Computed values

Compound & Symmetry & System & Theory & Result & experiment \\
\hline
PbF$_{2}$ & I4/mmm, No. 139 & - & r2SCAN & cell volume per atom 15 Å³/atom & PbF2 (Fm-3m): volume 17.38 Å³/atom (diffraction) \\
ZrO$_{2}$ & Pnma, No. 62 & no spin & r2SCAN+rVV10 & formation energy per atom -3.8 eV atom⁻¹ & ZrO2 (phase not stated): formation enthalpy -1090 kJ/mol (298 K) \\
ZrBe$_{2}$C$_{2}$ & P$\bar{3}$m1, No. 164 & - & HSE06 & theoretical energy band gap 0.0 eV & - \\
BiSbF & P2$_{1}$/c, No. 14 & - & r2SCAN+rVV10 & density ρ 7.74 g/cm3; decomposition energy (negative if stable) 79 meV/atom; cohesive energy E$_{c}$ 3.19 eV atom⁻¹; total density of states (TDOS) at E$_{F}$ 0.06 per eV per atom & - \\
Sr$_{3}$LaMo$_{3}$O$_{12}$ & P$\bar{1}$, No. 2 & - & HSE06 & magnetic moment per atom 0.0 μB per atom & - \\
LiCrB2O5(OH) & Cc & - & r2SCAN+U & bulk modulus B 128 GPa & - \\
SrAuSnF$_{7}$ & Ima2, No. 46 & - & r2SCAN & density ρ 5.90 g/cm3; decomposition energy (negative if stable) 41 meV/atom; cohesive energy E$_{c}$ 4.25 eV atom⁻¹ & - \\
CoNi6Ga & P-6m2 & double counting: fixed, bands: pbesol, kelvin: 600 & PBEsol+DMFT at 600 K with a fixed double counting, paramagnetic & E$_{g}$ (DMFT, paramagnetic) 0.0 eV; m*/m$_{DFT}$ from DMFT 1.99; electronic specific heat coefficient γ per formula unit from dynamical mean-field theory 73.7 mJ/(mol K²); largest long-lived local moment of the paramagnet along a single axis from dynamical mean-field theory 0.98 μB; max. local √⟨m_z²⟩ (DMFT) 1.68 μB & - \\
Ag$_{2}$CuSO$_{3}$F$_{4}$ & P1, No. 1 & start: HSE06 & spin-polarised G0W0@HSE06 & separation between the conduction band edge and the lowest unoccupied d level in G₀W₀ starting from HSE06 0.48 eV & - \\
CuScS$_{2}$ & P6$_{3}$/mmc, No. 194 & - & r2SCAN & magnetic moment per atom 0.0 μB per atom & - \\
orthorhombic SrPbO3 & Pnma & - & r2SCAN+rVV10 & magnetic moment per atom 0.0 μB per atom & - \\
SiO2 & Ia-3d & - & r2SCAN0 & theoretical minimum vertical gap between the valence and conduction bands 8.75 eV; density ρ 2.33 g/cm3; decomposition energy (negative if stable) 12 meV/atom & SiO2 (P42/mnm): optical gap 8.75 eV (single crystal, 290 K, optical absorption threshold); SiO2 (amorphous, fused quartz): density 2200 kg/m³ (298 K) \\